vdW-DF2 run on livingstonite (HgS8Sb4) finished: a-axis lattice constant = 22.661 Å, cell length b = 4.329 Å, unit-cell edge length c = 31.669 Å, unit-cell angle β = 104.81 °
r2SCAN+rVV10 run on EuPd2Si2 in I4/mmm, tetragonal finished: a-axis lattice constant = 4.206 Å, unit-cell edge length c = 9.931 Å; vs lab value: a = 4.24, c = 9.863 Å (300 K, powder X-ray diffraction)
rev-vdW-DF2 run on Li2ZnSnSe4 in Pc finished: a-axis lattice constant = 6.752 Å, cell length b = 7.080 Å, unit-cell edge length c = 10.729 Å, unit-cell angle β = 128.96 °; vs lab value: a = 6.685, b = 7.03 Å (single crystal, 296 K, single-crystal X-ray diffraction, on the paper's own axes)
r2SCANh run on EuO3Ti in Pm-3m, cubic finished: a-axis lattice constant = 3.891 Å; vs lab value: a = 3.905 Å (cubic perovskite)
r2SCAN meta-GGA run on antifluorite Rb2S in Fm-3m finished: a-axis lattice constant = 7.772 Å; vs lab value: a = 7.65 Å (antifluorite)
B3LYP run on HKO in P2_1/c, monoclinic finished: a-axis lattice constant = 6.064 Å, cell length b = 3.990 Å, unit-cell edge length c = 8.056 Å, unit-cell angle β = 114.46 °; vs lab value: a = 5.947 Å (77 K, neutron powder diffraction, on the paper's own axes)
r2SCAN+rVV10 run on A15 Cr3Ga in Pm-3n, cubic finished: a-axis lattice constant = 4.833 Å; vs lab value: a = 4.652 Å
optB86b-vdW run on Eu3In2P4 in Pnnm, orthorhombic finished: a-axis lattice constant = 6.447 Å, cell length b = 15.845 Å, unit-cell edge length c = 4.297 Å; vs lab value: a = 6.699, b = 16.097, c = 4.271 Å (90 K, diffraction, on the paper's own axes)
AM05 run on demicheleite-(I) (BiSI) in Pnma (remark: it relaxed far from the starting structure) finished: a-axis lattice constant = 8.640 Å, cell length b = 4.128 Å, unit-cell edge length c = 11.202 Å; vs lab value: a = 8.516, b = 4.176, c = 10.264 Å (powder, 300 K, synchrotron XRD, on the paper's own axes)
DFT-LDA run on Y5Sn3 in P63/mcm finished: a-axis lattice constant = 8.780 Å, unit-cell edge length c = 6.411 Å; vs lab value: a = 8.902, c = 6.536 Å (hexagonal, hP16)
vdW-DF-cx run on Br8Nb3 in R-3m, rhombohedral finished: a-axis lattice constant = 7.042 Å, unit-cell edge length c = 38.733 Å; vs lab value: a = 7.08, c = 38.975 Å (β)
revPBE+D3 run on BaNd2O10Ti3 in P2_1/m, monoclinic finished: a-axis lattice constant = 7.727 Å, cell length b = 7.622 Å, unit-cell edge length c = 14.346 Å, unit-cell angle β = 97.66 °
revPBE run on rocksalt PbSe in Fm-3m, cubic finished: a-axis lattice constant = 6.274 Å; vs lab value: a = 6.124 Å (cubic, 299 K)
r2SCAN+rVV10 run on Fe2P in P-62m, hexagonal finished: a-axis lattice constant = 5.770 Å, unit-cell edge length c = 3.392 Å; vs lab value: a = 5.865, c = 3.456 Å (Fe2P type)
r2SCAN+rVV10 run on GaPd in P2_13, cubic finished: a-axis lattice constant = 4.884 Å; vs lab value: a = 4.897 Å (295 K, Guinier powder X-ray diffraction)
r2SCAN meta-GGA run on B12H10O24Zn in P2_1/c, monoclinic finished: a-axis lattice constant = 11.517 Å, cell length b = 8.573 Å, unit-cell edge length c = 8.667 Å, unit-cell angle β = 102.36 °
vdW-DF-cx run on Fe2Mo3O8 in P63mc finished: a-axis lattice constant = 5.766 Å, unit-cell edge length c = 9.806 Å; vs lab value: a = 5.781, c = 10.06 Å (kamiokite)
PBE0 run on chalcopyrite As2GeZn finished: a-axis lattice constant = 5.696 Å, unit-cell edge length c = 11.196 Å; vs lab value: a = 5.67, c = 11.14 Å (chalcopyrite)
r2SCAN+D3 run on GdRh2Si2 in I4/mmm, tetragonal finished: a-axis lattice constant = 4.029 Å, unit-cell edge length c = 9.963 Å; vs lab value: a = 4.042, c = 9.986 Å (ThCr2Si2-type tetragonal, powder X-ray diffraction)
optB86b-vdW run on Na2Te in Fm-3m, cubic finished: a-axis lattice constant = 7.278 Å; vs lab value: a = 7.314 Å (antifluorite)
optB86b-vdW run on CaAl2Si2O7(OH)2·H2O in Cmcm finished: a-axis lattice constant = 5.844 Å, cell length b = 8.849 Å, unit-cell edge length c = 13.187 Å; vs lab value: a = 5.854, b = 8.797, c = 13.139 Å (diffraction, on the paper's own axes)
BEEF-vdW run on CHf2In MAX phase finished: a-axis lattice constant = 3.327 Å, unit-cell edge length c = 14.912 Å; vs lab value: a = 3.308 Å (powder, X-ray diffraction)
r2SCANh run on Ag2KPS4 in I-42m, tetragonal finished: a-axis lattice constant = 6.633 Å, unit-cell edge length c = 8.248 Å; vs lab value: a = 6.647, c = 8.169 Å (diffraction)
SCAN run on CsCl-type AgLa in Pm-3m, cubic finished: a-axis lattice constant = 3.799 Å; vs lab value: a = 3.814 Å (CsCl type, polycrystal, 298 K, X-ray diffraction)
r2SCAN meta-GGA run on 1T-HfTe2 in P-3m1 finished: a-axis lattice constant = 4.010 Å, unit-cell edge length c = 7.006 Å; vs lab value: a = 3.949, c = 6.651 Å (octahedral coordination)
r2SCAN+rVV10 run on Ba3NiSb2O9 in P63mc finished: a-axis lattice constant = 5.775 Å, unit-cell edge length c = 14.292 Å; vs lab value: a = 5.837, c = 14.392 Å (diffraction)
r2SCAN0 run on zircon-type O4PSc in I4_1/amd, tetragonal finished: a-axis lattice constant = 6.554 Å, unit-cell edge length c = 5.768 Å; vs lab value: a = 6.578, c = 5.79 Å (tetragonal)
optB86b-vdW run on CNb2 in Pnma, orthorhombic finished: a-axis lattice constant = 10.935 Å, cell length b = 3.087 Å, unit-cell edge length c = 4.964 Å
BEEF-vdW run on C49 Si2Zr finished: a-axis lattice constant = 3.699 Å, cell length b = 14.791 Å, unit-cell edge length c = 3.673 Å; vs lab value: a = 3.698, b = 14.761, c = 3.665 Å (X-ray powder diffraction, on the paper's own axes)
revPBE+D3 run on BiGdPd in F-43m, cubic finished: a-axis lattice constant = 6.642 Å; vs lab value: a = 6.691 Å (300 K, powder X-ray diffraction)
PBE0 run on CrP4 in C2/c, monoclinic finished: a-axis lattice constant = 5.174 Å, cell length b = 10.883 Å, unit-cell edge length c = 5.992 Å, unit-cell angle β = 111.72 °; vs lab value: a = 5.191, b = 10.76, c = 5.771 Å (on the paper's own axes)
r2SCAN+rVV10 run on celestine (O4SSr) finished: a-axis lattice constant = 8.318 Å, cell length b = 5.306 Å, unit-cell edge length c = 6.843 Å; vs lab value: a = 8.36 Å (synchrotron powder XRD, on the paper's own axes)